First-principles data

Cu2Au2Ag (C2/m, #12) by HSE06 => calculated band gap 0.00 eV
Ag2MgGeS4 (I-42m, #121) by PBEsol (remark: doubtful) => ε∞ (isotropic average) 7.056, long-wavelength index of refraction (isotropic average) 2.656
B19 AuCd by HSE06 (remark: doubtful: it includes the strain energy of another functional's geometry) => ΔEf -0.21 eV/atom; vs experimental value: AuCd (phase not stated): formation enthalpy -9.28 kcal/mol, or -0.201 eV/atom (298.15 K)
InZrHf (P4/nmm, #129), (110)-plane biaxial strain: -1.2% by PBEsol (remark: without LO-TO splitting) => highest Γ-point phonon frequency 198 1/cm
GeAs4STe6 (P-3m1, #164) by LDA => ΔEf -0.06 eV/atom
In3Rh2 (P-3m1, #164), at 16 gigapascals by HSE03 => DOS within ~0.2 eV of EF 0.494 states/eV per atom
HgPbSrO2ICl (Cm, #8) by MGGAC (remark: doubtful) => harmonic mean of the directional hole effective masses 1.022 m₀
InAuS2 (P-4m2, #115) by HSE06 => calculated smallest valence-to-conduction band gap at the same k-point 0.309 eV, harmonic mean of the directional hole effective masses 0.142 m₀
Zn3Mg4O7 (I4/mmm, #139), (001)-plane biaxial strain: -3% by r²SCAN => average lattice thermal conductivity at 300 K 14.88 W/m·K, in-plane (⊥ c) lattice thermal conductivity at 300 K 18.75 W/m·K, orientation-averaged phonon thermal conductivity at 300 K for isotopically pure material 15.60 W/m·K
Pb3SiO6 (R-3) by MACE-MPA-0 (machine-learned potential) => ΔEf -1.50 eV/atom
GaNiLa2 (P4/mmm, #123) by HSE06 => ΔEf -0.40 eV/atom
MgSiN2 (I-42d), on the lattice of CdSiN2 by GLLB-SC => calculated smallest valence-to-conduction band gap at the same k-point 5.938 eV; vs experimental value: MgSiN2 (Pna21): smallest direct gap 6.35 eV (film, optical transmittance)